DFT results

B<sub>2</sub>AsSb in R3m, No. 160, -1.5% uniaxial strain parallel to [0001] by DFT-PBEsol → unit-cell edge length a 3.550 angstrom, lattice parameter c 17.13 angstrom, mass density 5.817 g cm⁻³, average nearest-neighbor distance 2.105 angstrom, shortest Sb–X distance (X in the first shell) 2.195 angstrom, maximum distance from Sb to its first-shell neighbors 2.245 angstrom
delta′-LiAl<sub>3</sub> in Pm-3m, No. 221 by DFT-PBEsol → unit-cell edge length a 3.997 angstrom, mass density 2.285 g cm⁻³, average nearest-neighbor distance 2.826 angstrom, avg. distance from Li to its 12 NNs 2.826 angstrom; vs measured: a = 4.01 Å (δ' (L12))
wurtzite ZnO, P = 4 GPa by DFT-PBEsol → unit-cell edge length a 3.204 angstrom, lattice parameter c 5.171 angstrom, mass density 5.879 g cm⁻³, average nearest-neighbor distance 1.953 angstrom, shortest Zn–X distance (X in the first shell) 1.953 angstrom, maximum distance from Zn to its first-shell neighbors 1.960 angstrom; vs measured: ZnO (P63mc) at ambient pressure: density 5.67 g/cm³ (298 K); ZnO (wurtzite, P63mc) at ambient pressure: a = 3.24, c = 5.18 Å
Li<sub>2</sub>AuGe in F-43m, No. 216 by DFT-r2SCAN → unit-cell edge length a 6.170 angstrom, mass density 8.014 g cm⁻³, average nearest-neighbor distance 2.672 angstrom; vs measured: a = 6.17 Å (diffraction)
TiW<sub>3</sub>Al<sub>2</sub>C<sub>2</sub> in P3m1, No. 156 by DFT-PBEsol → unit-cell edge length a 2.991 angstrom, lattice parameter c 13.53 angstrom, mass density 10.74 g cm⁻³, average nearest-neighbor distance 2.265 angstrom
Nb in Im-3m by DFT-r2SCAN → unit-cell edge length a 3.302 angstrom, mass density 8.573 g cm⁻³, average nearest-neighbor distance 2.859 angstrom, shortest Nb–X distance (X in the first shell) 2.859 angstrom, maximum distance from Nb to its first-shell neighbors 2.859 angstrom; vs measured: a = 3.307 Å (bcc), density 8.57 g/cm³ (bc cubic, 293 K)
TiMo in P21/m by DFT-PBEsol → unit-cell edge length a 2.769 angstrom, unit-cell edge length b 4.487 angstrom, lattice parameter c 5.116 angstrom, mass density 7.697 g cm⁻³, average nearest-neighbor distance 2.628 angstrom, interaxial angle β in the conventional cell 102.5 °
layered LiRhO<sub>2</sub>, ε<sub>biax</sub> = -2% in the (0001) plane by DFT-PBEsol → unit-cell edge length a 2.989 angstrom, lattice parameter c 14.18 angstrom, mass density 6.439 g cm⁻³, average nearest-neighbor distance 2.069 angstrom, shortest O–X distance (X in the first shell) 2.045 angstrom, maximum distance from O to its first-shell neighbors 2.141 angstrom; vs measured: unstrained LiRhO2 (CsCl2I type, R-3m): a = 3.02, c = 14.3 Å